Within DFT-PBE, antimony sulphoiodide (SbSI) [Pnma] is found to have a net moment of 0.00 μB/atom. Within r2SCAN+rVV10, copper dichloride (CuCl₂) [Cc] is found to have a volume of 20.3 Å³/atom. In experiments on CuCl2 (C2/m), the volume is 21.92 Å³/atom (diffraction). Within r2SCAN+rVV10, the lithium copper arsenide LiCu₂As₂ [C2/m] is found to have an energy of formation of -0.24 eV/atom. Within optB86b-vdW, Bi4CdSe7 [P-3m1] is found to have a net moment of 0.00 μB/atom.